DFT results

According to DFT (r2SCAN), CuV₈O₂₀ (Pmm2) has a bulk modulus of 56 GPa.
At the r2SCAN+rVV10 level, Ac₂O₂Se (P3̄m1) shows a bulk modulus of 92 GPa.
At the DFT (r2SCAN) level, Nb₃Mn₃ZnSi₂ (Pnma) shows a bulk modulus of 147 GPa.
At the DFT (r2SCAN) level, ordered Sn₀.₅Ge₀.₅O₂ (I4₁/a) shows a bulk modulus of 196 GPa.
According to DFT (r2SCAN), orthorhombic Cu₃Ge has a bulk modulus of 144 GPa.
When BaCO3 (witherite, Pnma) is measured, the bulk modulus is 50 GPa (diamond-anvil direct volume measurement). According to DFT (r2SCAN), BaCO₃ (Cmcm) has a bulk modulus of 59 GPa.
According to DFT (r2SCAN), ErNi₄B (P6/mmm) has a bulk modulus of 180 GPa.
Experiment gives CrSi2 (P6222) a bulk modulus of 172 GPa (single crystal). According to DFT (r2SCAN), CrSi₂ (Fddd) has a bulk modulus of 216 GPa.
According to DFT (r2SCAN), ordered LaErMgIn₀.₅Al₀.₅ (P4mm) has a bulk modulus of 50 GPa.
According to DFT (r2SCAN), La₄Co₂Sn₅ (C2/m) has a bulk modulus of 61 GPa.
In the lab, NaFe4Sb12 (filled skutterudite, Im-3) shows a bulk modulus of 94 GPa (300 K, high-pressure synchrotron powder XRD). At the DFT (r2SCAN) level, NaFe₄Sb₁₂ (P2/m) shows a bulk modulus of 44 GPa.
At the DFT (PBEsol) level, Nb₂FeC (P6₃/mmc) shows a bulk modulus of 206 GPa.
At the r2SCAN+rVV10 level, wurtzite-derived Mg2SbN3 (Cmc21) shows a bulk modulus of 127 GPa.
At the r2SCAN+U level, MnInF₃ (P2₁3) shows a bulk modulus of 56 GPa.
At the r2SCAN+rVV10 level, Na₇AgPd₄Te₈ (Cm) shows a bulk modulus of 32 GPa.
At the r2SCAN+U level, Mn3FeV2F12 (P-1) shows a bulk modulus of 91 GPa.